Computed values

compound	symmetry	case	method	remark	result	measured
anti-B-sesquioxide-type trimagnesium dinitride	-	-	optB88-vdW	-	calculated lowest direct bandgap 1.587 eV	Mg3N2 (Ia-3): band gap 2.8 eV
Pb4Cd2SnTe7	R3m	-	r²SCAN	doubtful: the gap is so narrow that the bands may be inverted	electron effective mass 0.14 m0	-
TaVCrRu	P4mm	-	HSE	-	Debye temperature from elastic constants 460.4 K	-
CoNi8	I4/mmm	-	WC	-	density of states within about 0.2 eV of the Fermi energy 1.378 states/eV per atom; spin polarization ratio near the Fermi energy -75.59 %; highest spin moment of any atom 1.797 μB	-
LiLuPtSn	F-43m	-	HSE	-	mean atomic volume 18 Å3/atom	-
CuPtNiAl3	P4mm	-	r²SCAN	-	mean atomic volume 13 Å3/atom	-
CsGaSe2-mC16	C2/c	lattice fixed to that of CsAlSe2	r²SCAN	-	total (electronic + ionic) dielectric constant 8	-
Nb3Ru4Al	Cmmm	-	SevenNet-0 (machine-learned potential)	doubtful: it relaxed to a cell whose proportions differ from the given one's by over 8%	G_VRH 34.16 GPa; E_VRH 97.54 GPa; Poisson's ratio (Voigt–Reuss–Hill average) 0.427; longitudinal sound speed in the polycrystalline material 5.307 km s⁻¹; transverse acoustic velocity vT in polycrystalline form 1.888 km s⁻¹; Debye temperature from elastic constants 256.9 K	-